First-principles data

SevenNet-0 (machine-learned potential) predicts that LiLu₂Pt (space group Fm3̄m) has a volume of 20.4 Å³/atom.

PBEsol gives ferroelectric orthorhombic HfO₂ an elastic Debye temperature of 498.7 K. Experimentally, HfO2 (P21/c) has a Debye temperature of 484 K (polycrystal, from elastic constants, from sonic-resonance elastic moduli).

SCAN predicts that InGaBi₂ (space group P3m1) has a theoretical band gap of 0.00 eV.

PBEsol gives alpha-quartz-type GaAsO₄ (space group P3₁21) (-2.4% uniaxial deformation along [112̄0]) (remark: doubtful) a hole mass (harmonic mean over directions) of 5.162 m_e.